Simulation summary

- tetragonal CdAs2 (cadmium diarsenide) (space group I4122), biaxial ε_∥ = -4.5%, (110) plane: optPBE-vdW (remark: without LO-TO splitting) ω_max(Γ) 247 cm-1
- orthorhombic ZrSe (space group Pnma), using the TiSe cell parameters: r2SCAN ⟨d_NN⟩ 2.587 Å, average of the 8 shortest interatomic distances from the Zr site 2.737 Å
- rhombohedral Ru2Pt3 (space group R-3m), biaxial ε_∥ = +0.8%, (0001) plane: HSE06 calculated E_gap 0.0 eV
- cubic strontium titanium trioxide, +2.25% shear, axes [110] and [001]: r2SCAN+D3(BJ)-ATM (remark: without LO-TO splitting) ω_max(Γ) 550 cm-1; vs measured: unstrained SrTiO3 (cubic perovskite, Pm-3m): highest zone-centre phonon 544 cm⁻¹ (single crystal, 300 K, infrared ellipsometry)
- orthorhombic Zr4PbGe (space group Imma): LDA atomic volume 21 Å³ per atom
- tetragonal CaInN (space group P4/nmm), using the SrInN cell parameters: HSE06 D(E) averaged from about 0.2 eV below to about 0.2 eV above E_F 0.114 states/eV per atom
- Mg2Sb2S4BrCl (space group Cm): HSE06 mean interatomic distance between bromine and its 2 nearest neighbouring atoms 2.660 Å, mean interatomic distance between chlorine and its 2 nearest neighbouring atoms 2.477 Å
- orthorhombic Mg2TiO4 (dimagnesium titanate) (space group Pbam): vdW-DF-cx (remark: doubtful: it includes the strain energy of another functional's geometry) ΔH_f -3.0 eV/atom; vs measured: Mg2TiO4 (alloy, Fd-3m): formation enthalpy -2163 kJ/mol, or -3.203 eV/atom (298 K, quoted from thermochemical tables)
- trigonal MgCd4ZnSe6 (space group P3m1): PBEsol min. optical phonon freq. at Γ (imag. as negative) 22.28 cm-1
- tetragonal TaVWRu (space group P4mm), -1.5% [110] uniaxial strain: WC D(E) averaged from about 0.2 eV below to about 0.2 eV above E_F 0.524 states/eV per atom, mean carrier speed at the Fermi energy 3.290 10⁵ m/s
- trigonal Pb2CaS3 (space group P-3m1): LDA min. optical phonon freq. at Γ (imag. as negative) 50.76 cm-1
- cubic AgSnSb (space group F-43m): r2SCAN longitudinal wave speed c_L in a polycrystal 3.098 km/s, aggregate shear-wave velocity V_S 0.876 km/s, elastic Debye temperature θ_D 100.1 K